DFT results

Within HSE06, the (100) surface of CoAl3 (P42/mnm) (9.3 Å film) (remark: doubtful: it includes the strain energy of another functional's geometry) is found to have a surface energy per unit area of 2.1 J m-2.
Within r2SCAN+rVV10, BaCaLaN2 (#10) (remark: doubtful: it includes the strain energy of another functional's geometry) is found to have an alloy formation enthalpy from the R-3m parent compounds Ca2LaN2 and Ba2LaN2 of 10.28 meV atom⁻¹.
Within MACE-MPA-0+D3(BJ) (machine-learned potential), S2Se4Zr3 (#156) is found to have a modulus of rigidity (Hill average) of 22.65 GPa, a Hill Young's modulus EH of 55.84 GPa, an elastic stiffness coefficient c11 of 119.7 GPa, an elastic stiffness coefficient c12 of 20.21 GPa, an elastic stiffness coefficient c13 of 7.96 GPa and an elastic stiffness coefficient c33 of 42.74 GPa.
Experiment gives undoped InS (orthorhombic, Pnnm) a band gap of 2.11 eV (single crystal, 10 K, optical absorption). Within PBEsol, a Be substitutional on S (Be_S) in orthorhombic indium(II) sulfide (substitution level 1/16) (remark: doubtful) is found to have a calculated largest spacing between adjacent energy levels near the Fermi level of 0.673 eV and a calculated ε(lowest unoccupied) − ε(highest occupied) of 0.673 eV.
Within PBEsol, a Sn substitutional on In (Sn_In) in Co4InSe8 (#216) (substitution level 1/4) is found to have an average DOS within approximately ±0.4 eV of the Fermi level of 0.618 states/eV per atom.
GaGeSe (R-3m) was studied in r2SCAN+D3(BJ), where its directionally averaged hole effective mass (harmonic mean) equals 0.178 m₀.
In substituting for Al in Fe5Al (P4/mmm) (1 in 4) was studied in PBEsol+DMFT, where its maximum dynamically screened moment of a d shell in the paramagnetic state equals 1.980 μB and its max. d-shell μ_inst equals 2.426 μB.
Within HSE06, Mo substituting for Ta in TaAu5 (Amm2) (1 in 6) is found to have an average DOS within approximately ±0.4 eV of the Fermi level of 0.408 states/eV per atom.
the (11-20) Bi2CaSc surface (#166) (t_film = 12.7 Å) was studied in HSE06, where its average DOS within approximately ±0.2 eV of the Fermi level equals 0.351 states/eV per atom.
Within PBEsol, a (101)-oriented slab of Ru2Ta3W (~9 Å thick ({310} of the parent cubic lattice), outermost Ru replaced by Cu) is found to have a WF of 4.6 eV.
Al7Ti3 (#12) was studied in MACE-MPA-0 (machine-learned potential), where its formation energy from the elements equals -0.4 eV atom⁻¹.
Experimentally, V5S8 (C2/m) has an ordered moment of 1.5 μB (for V, neutron diffraction). pentavanadium octasulfide (V5S8) (#12) was studied in r2SCAN, where its largest on-site spin moment equals 1.952 μB.
Within HSE06, a neutral Zr antisite on the W site (Zr_W) (site 2 of 2) in N4W3Zr3 (#5) (30-site supercell) is found to have an average DOS within approximately ±0.4 eV of the Fermi level of 0.302 states/eV per atom.
the (100) Hg2S3Zn surface (#36) (t_film = 18.1 Å) was studied in HSE06, where its calculated band gap Eg equals 1.7 eV.
A Mn substitutional on Fe (Mn_Fe) in Fe4TaV (#216) (substitution level 1/16) was studied in r2SCAN (remark: doubtful: the cell isn't fully relaxed), where its average DOS within approximately ±0.4 eV of the Fermi level equals 0.799 states/eV per atom, its spin polarisation of the electronic states near the Fermi level equals 43.89 %, its total spin moment ms of the cell equals 37.31 μB and its largest on-site spin moment equals 2.402 μB.
Within HSE06, the (010) surface of Ca2PtP (Amm2) (8.6 Å film) is found to have a WF of 2.9 eV.